Simulation summary

formula & symmetry & case & method & remark & result & measured \\
\hline
tetragonal Mg$_2$SnSiAs$_4$ & I-4, No. 82 & at 600 K & r²SCAN+rVV10 & - & phonon frequency below which 50% of the heat is carried 38 1/cm; phonon frequency below which 90% of the heat is carried 98 1/cm & - \\
Ag3CuS2 & I41/a & - & DFT (r2SCAN) & - & computed electronic band gap 1.35 eV & Ag3CuS2 (I41/amd): optical gap = 1.05 eV (at room temperature, by diffuse reflectance, on a powder) \\
monoclinic BaRuO$_4$ & P2$_1$/c, No. 14 & - & DFT (r2SCAN) & - & rms displacement u$_{rms}$ of Ba along [100] at T = 298 K 0.117 Å; u$_{rms}$(Ba) along b at 298 K 0.106 Å; rms displacement of Ba along c at 298 K 0.106 Å; rms displacement u$_{rms}$ of Ru along [100] at T = 298 K 0.103 Å; u$_{rms}$(Ru) along b at 298 K 0.107 Å; rms displacement of Ru along c at 298 K 0.114 Å & - \\
NaCl-type cerium monoxide & - & - & r²SCAN+U & - & computed electronic band gap 0.00 eV & - \\
trigonal CsHgBr$_3$ & P3$_1$21, No. 152 & mobile holes (h⁺) & r²SCAN + SOC & - & peak thermoelectric power factor per relaxation time at 300 K 7.5 ×10¹⁰ W/(m K² s); peak thermoelectric power factor per relaxation time at 600 K 8.1 ×10¹⁰ W/(m K² s); peak thermoelectric power factor per relaxation time at 900 K 7.8 ×10¹⁰ W/(m K² s) & - \\
Mg2NiO3 & Immm & - & r²SCAN+U & - & computed minimum direct energy gap 4.08 eV & - \\
cubic Na$_3$Li$_3$Fe$_2$F$_{12}$ & Ia-3d, No. 230 & - & r²SCAN+U and HSE06 & - & band center of the strongest IR absorption 480 1/cm; intensity of the strongest IR band 2196 km/mol; total IR intensity 5232 km/mol; highest LO frequency of the IR-active modes 630 1/cm & - \\
Ca3ZnON2 & P4/mmm & at 300 K & DFT (r2SCAN) & - & phononic part of the thermal conductivity 9.3 W m-1 K-1; lattice thermal conductivity κ$_{pure}$ of isotopically pure material 9.7 W m-1 K-1; phonon thermal conductivity κ$_{ph}$ in grains of size 100 nm 6.1 W m-1 K-1; phononic thermal diffusivity 4.1 mm²/s; constant-volume heat capacity 2.26 MJ/(m³ K); anharmonic linewidth/frequency (heat-capacity-weighted, %) 1.7 & - \\
8H perovskite NaBa$_4$Ru$_3$O$_{12}$ & - & at 600 K & DFT (r2SCAN) & - & phonon frequency below which 50% of the heat is carried 50 1/cm; phonon frequency below which 90% of the heat is carried 155 1/cm & - \\
monoclinic thorium titanate & C2/c, No. 15 & at 300 K & DFT (r2SCAN) & - & phononic part of the thermal conductivity 4.2 W m-1 K-1; lattice thermal conductivity κ$_{pure}$ of isotopically pure material 4.2 W m-1 K-1; phonon thermal conductivity κ$_{ph}$ in grains of size 100 nm 3.1 W m-1 K-1; phononic thermal diffusivity 1.6 mm²/s; constant-volume heat capacity 2.59 MJ/(m³ K); anharmonic linewidth/frequency (heat-capacity-weighted, %) 3.0 & - \\
trigonal MgCdSeS & P3m1, No. 156 & - & r²SCAN+rVV10 & - & highest lattice vibrational frequency 357 1/cm; maximum ω$_{LO}$(Γ) 357 1/cm; average phonon wavenumber 182 1/cm; Debye temperature from the mean phonon frequency 348 K; largest frequency gap in the phonon band structure 0 1/cm; zero-point vibrational energy 33.8 meV/atom & - \\
half-Heusler YAuPb & - & - & HSE06 + SOC & - & intrinsic carrier concentration at 300 K 6e+19 cm⁻³; intrinsic carrier concentration at 600 K 8.9e+19 cm⁻³; intrinsic carrier concentration at 900 K 1.3e+20 cm⁻³ & - \\
hexagonal Gd$_6$NiTe$_2$ & P-62m, No. 189 & - & r²SCAN+rVV10 & without LO-TO splitting & highest optical phonon frequency at Γ 143 1/cm & - \\
rhombohedral Mn$_5$Al$_8$ & - & - & DFT (r2SCAN) & - & √⟨u²⟩ per Cartesian component for Mn at 0 K 0.042 Å; √⟨u²⟩ per Cartesian component for Al at 0 K 0.054 Å & - \\
orthorhombic TaO$_2$I & Cmcm, No. 63 & at 300 K & r²SCAN+rVV10 & - & a-axis lattice thermal conductivity of a single 100 nm grain 15 W m-1 K-1; κ$_L$ ∥ b (within one 100 nm grain) 0.55 W m-1 K-1; κ$_L$ ∥ c (within one 100 nm grain) 10 W m-1 K-1 & - \\
iridarsenite (iridium diarsenide) & P2$_1$/c, No. 14 & - & DFT (r2SCAN) & - & static ε$_r$ 24.5 & - \\
Sr2InNbO6 & P21/c & at 300 K & DFT (r2SCAN) & - & lattice thermal conductivity along the a axis 3.6 W m-1 K-1; κ$_L$,b 3.5 W m-1 K-1; LTC along the c-axis 3.6 W m-1 K-1 & - \\
triclinic SrAuF$_6$ & P-1, No. 2 & at 300 K & DFT (r2SCAN) & - & phonon frequency below which 50% of the heat is carried 58 1/cm; phonon frequency below which 90% of the heat is carried 359 1/cm & - \\
orthorhombic Ba$_2$ScGaS$_5$ & Cmc2$_1$, No. 36 & at 600 K & r²SCAN+rVV10 & - & phononic part of the thermal conductivity 1.4 W m-1 K-1; lattice thermal conductivity κ$_{pure}$ of isotopically pure material 1.4 W m-1 K-1; phonon thermal conductivity κ$_{ph}$ in grains of size 100 nm 1.1 W m-1 K-1; phononic thermal diffusivity 0.86 mm²/s; constant-volume heat capacity 1.63 MJ/(m³ K); anharmonic linewidth/frequency (heat-capacity-weighted, %) 3.7 & - \\
CaAg2MgF6 & P21/c & holes & HSE06 + SOC & The holes are so heavy that they may hop rather than move in bands, which the calculation assumes & thermopower S with 1e+18 carriers/cm³ at 600 K 874 μV/K; thermopower S with 1e+19 carriers/cm³ at 600 K 675 μV/K; thermopower S with 1e+20 carriers/cm³ at 600 K 477 μV/K; thermopower S with 1e+21 carriers/cm³ at 600 K 279 μV/K & - \\
L12 LaPb3 & Pm-3m & - & PBEsol + SOC & - & bulk resistivity at room temperature 42.0 uOhm cm & - \\
tetragonal ordered In$_{0.5}$Al$_{0.5}$P & P-4m2, No. 115 & - & DFT (r2SCAN) & - & main Raman peak position 340 1/cm; percent area of the most intense Raman band 43; scattering efficiency of the most intense Raman band 920 ×10⁻⁹ per cm per sr; total Raman scattering efficiency 2100 ×10⁻⁹ per cm per sr; average ion-clamped dielectric constant 8.34 & - \\
tetragonal cadmium indium selenide & P-42m, No. 111 & - & r²SCAN+rVV10 & - & √⟨u²⟩ per Cartesian component for Cd at 298 K 0.136 Å; √⟨u²⟩ per Cartesian component for In at 298 K 0.124 Å; √⟨u²⟩ per Cartesian component for Se at 298 K 0.124 Å & - \\
MnTi(SO4)3 & R3c & - & r²SCAN+U and HSE06 & - & piezoelectric stress coefficient e$_{33}$ maximized over crystal orientation 0.16 C/m2; maximum d$_{33}$ over all directions 3.4 pC/N; largest shear piezoelectric modulus d 6.6 pC/N; hydrostatic charge coefficient d$_h$ (absolute value) 1.1 pC/N; longitudinal g$_{max}$ 32.8 mV m/N; highest electromechanical coupling constant K² (thickness mode) 0.3 % & - \\